At the r²SCAN+rVV10 level, ThRuBi [F-43m] shows a maximum local moment m$_{max}$ of 0.34 Bohr magnetons, a μ$_{0M}$ of 0.11 T, an abs((N_↑ − N_↓)/(N_↑ + N_↓)) at E$_{F}$ of 49 % and an energetic preference for ferromagnetism over the lowest-lying alternative ordering of 11 meV per magnetic atom.
According to r²SCAN+rVV10, KSrSn [No. 194] (remark: the magnetic order is undecided) has a maximum local moment m$_{max}$ of 0.26 Bohr magnetons, a μ$_{0M}$ of 0.00 T, an abs((N_↑ − N_↓)/(N_↑ + N_↓)) at E$_{F}$ of 0.0 % and an energetic preference for ferromagnetism over the lowest-lying alternative ordering of -2.5 meV per magnetic atom.
According to r2SCAN, NbRhSb [No. 62] has a maximum local moment m$_{max}$ of 0.46 Bohr magnetons, a μ$_{0M}$ of 0.00 T, an abs((N_↑ − N_↓)/(N_↑ + N_↓)) at E$_{F}$ of 0.0 % and an energetic preference for ferromagnetism over the lowest-lying alternative ordering of -11 meV per magnetic atom.
According to r²SCAN+U, NaVF3 [Pnma] has a maximum local moment m$_{max}$ of 2.27 Bohr magnetons, a μ$_{0M}$ of 0.00 T and an energetic preference for ferromagnetism over the lowest-lying alternative ordering of -4 meV per magnetic atom.
At the r2SCAN level, AgCrGeS4 [C2/m] shows a maximum local moment m$_{max}$ of 2.79 Bohr magnetons, a μ$_{0M}$ of 0.00 T and an energetic preference for ferromagnetism over the lowest-lying alternative ordering of -5 meV per magnetic atom.
According to r2SCAN, KFeSe$_{2}$ [No. 12] has a maximum local moment m$_{max}$ of 3.33 Bohr magnetons, a μ$_{0M}$ of 0.00 T and an energetic preference for ferromagnetism over the lowest-lying alternative ordering of -528 meV per magnetic atom. Measurements on KFeSe2 (C2/c) find an ordered moment of 3 μB (for Fe, moment perpendicular to chain).
At the r²SCAN+rVV10 level, TiTa$_{6}$W [No. 123] shows a maximum local moment m$_{max}$ of 0.62 Bohr magnetons, a μ$_{0M}$ of 0.00 T, an abs((N_↑ − N_↓)/(N_↑ + N_↓)) at E$_{F}$ of 0.0 % and an energetic preference for ferromagnetism over the lowest-lying alternative ordering of -7 meV per magnetic atom.
According to r²SCAN+rVV10, defect chalcopyrite manganese gallium selenide has a maximum local moment m$_{max}$ of 4.27 Bohr magnetons, a μ$_{0M}$ of 0.00 T and an energetic preference for ferromagnetism over the lowest-lying alternative ordering of -9 meV per magnetic atom. In experiments on it, the ordered moment is 4.8 μB (for Mn, neutron powder diffraction at 4.2 and 3 K).
According to r2SCAN, MnPu$_{2}$N$_{3}$ [No. 71] has a maximum local moment m$_{max}$ of 3.99 Bohr magnetons, a μ$_{0M}$ of 0.88 T, an abs((N_↑ − N_↓)/(N_↑ + N_↓)) at E$_{F}$ of 94 % and an energetic preference for ferromagnetism over the lowest-lying alternative ordering of -107 meV per magnetic atom.